{"compound": "half-Heusler lithium zinc nitride", "method": "DFT-PBEsol", "shear modulus (Hill average) [GPa]": 93.06, "Young's modulus (Hill average) [GPa]": 224.2, "elastic constant C11 [GPa]": 291.9, "elastic constant C12 [GPa]": 43.67, "elastic constant C44 [GPa]": 76.65, "highest zone-centre vibration of the computed cell [cm⁻¹]": 539.8}
{"compound": "magnesium silicide (Mg₂Si)", "space_group": "Fm3̄m, no. 225", "method": "DFT-PBEsol", "shear modulus (Hill average) [GPa]": 46.31, "Young's modulus (Hill average) [GPa]": 109.2, "elastic constant C11 [GPa]": 119.2, "elastic constant C12 [GPa]": 25.29, "elastic constant C44 [GPa]": 45.88, "Poisson's ratio (Hill average)": 0.178, "experiment": "shear modulus = 47.6 GPa (Voigt average from measured stiffnesses), Young's modulus = 120 GPa (antifluorite), C11 = 121 GPa, C12 = 22 GPa, C44 = 46.4 GPa, Poisson's ratio = 0.18"}